DFT results

* Lu2O2Se (P-3m1): HSE06 hybrid DFT calculated E_gap 3.0 eV
* LiSiS2 (P2/m): DD-r²SCANH calculated E_gap 3.5 eV
* orthorhombic GeS2 (Ibam): r²SCAN+rVV10 calculated E_gap 2.2 eV [lab value: GeS2 (phase not stated): band gap 3.4 eV]
* calcite-type InBO3: HSE06 hybrid DFT calculated E_gap 4.7 eV [lab value: band gap 5.4 eV (powder)]